First-principles data

cubic CuO2 [No. 227], P = 8 GPa / DFT-PBEsol / magnetic moment: 0.00 μB/atom
tetragonal CdFeNa2As2 [No. 115], alternating spin-up and spin-down (110) planes / DFT-PBEsol / maximum local spin moment: 2.818 μ_B / energy relative to the ferromagnetically initialized state: -78.97 meV per Fe atom
monoclinic Ge3Bi2Se3Te3 [No. 12] / SevenNet-l3i5 (machine-learned potential) / V/N: 29.0 Å³ per atom
SnSTe [P3m1], +1% uniaxial strain along [0001] / DFT-r2SCAN / average DOS within approximately ±0.4 eV of the Fermi level: 0.263 states/eV per atom
rhombohedral Fe3RuSi4 [No. 146], (0001)-plane biaxial strain: +1%, cell clamped out of plane / DFT-PBEsol / softest optical mode frequency at q = 0 (negative if unstable): 184.4 cm⁻¹
Bi3SbTe6, two-dimensional (2D) nanosheet / DFT-r2SCAN / calculated direct band gap: 1.326 eV
hexagonal AlBNP [No. 187], under +1.5% shear between [1-100] and [11-20] / PBE+D3(BJ) (remark: doubtful) / static dielectric constant: 16.0
hexagonal ScB2N3 [No. 193] / DFT-HSE06 / calculated band gap: 2.07 eV
tetragonal CaGeSn2O6 [No. 123] / MACE-MPA-0 (machine-learned potential) (remark: without LO-TO splitting) / ω_max(Γ): 798 cm⁻¹
orthorhombic MoW2O9 [No. 65], (010)-plane biaxial strain: +3%, cell clamped out of plane / DFT-PBEsol (remark: doubtful) / strain-induced change in total energy: 38.60 meV atom⁻¹
rocksalt SnSe / DFT (LDA) / maximum zone-centre vibrational frequency of the computational cell: 94.78 cm⁻¹
TaMoAs2Cl2 [Cm], -2.4% uniaxial strain along [001] / PBE+D3(BJ) / maximum first-shell Cl–neighbour separation r_max: 2.493 Å / average strain perpendicular to the loading direction: 0.447 %
MgZnO2 [R3m], +1.5% biaxial strain in the (0001) plane / DFT-PBE / strain-induced change in total energy: 4.064 meV atom⁻¹ / mean biaxial stress (tension positive): 3.576 GPa
monoclinic ordered W0.5Mo0.5S1.75Se0.25 [No. 6] / PBE+D3(BJ) / E_f: -0.93 eV per atom
tetragonal Zn8AgV3 [No. 123] / MACE-MPA-0 (machine-learned potential) / elastic constant C44: 84.05 GPa
trigonal MnCr2As3 [No. 164] / SevenNet-0 (machine-learned potential) / elastic constant C44: 50.47 GPa / νH: 0.287 / longitudinal wave velocity of the polycrystalline aggregate: 4.113 km/s / aggregate shear-wave velocity VS: 2.246 km/s / elastic Debye temperature θD: 295.4 K
In4TeSeS2 [P3m1] / PBE+D3(BJ) / E_f: -0.46 eV per atom
trigonal LuLaO3 [No. 156] / DFT-PBEsol / softest optical mode frequency at q = 0 (negative if unstable): 99.61 cm⁻¹
tetragonal Mg2B [No. 136] / DFT-PBE / E_f: 0.38 eV per atom
PdTaVS6, sheet / DFT (LDA) / average DOS within approximately ±0.2 eV of the Fermi level: 0.677 states/eV per atom / spin polarization P close to the Fermi level: 39.87 % / maximum local spin moment: 1.047 μ_B
Mg2AuAg [Fm-3m], +1.5% biaxial strain in the (111) plane / revPBE (remark: doubtful) / strain-induced change in total energy: 3.904 meV atom⁻¹
KNbO3 [P4mm], -2.4% biaxial strain in the (001) plane / DFT-PBE / V/N: 15.1 Å³ per atom; vs measured: unstrained KNbO3 (P4mm): volume = 12.98 Å³/atom (diffraction)
rhombohedral NbNaN2 [No. 166] / HSE06@PBE / calculated direct band gap: 2.607 eV
Y2CoAg [P4/mmm] / DFT (LDA) / magnetic moment: 0.05 μB/atom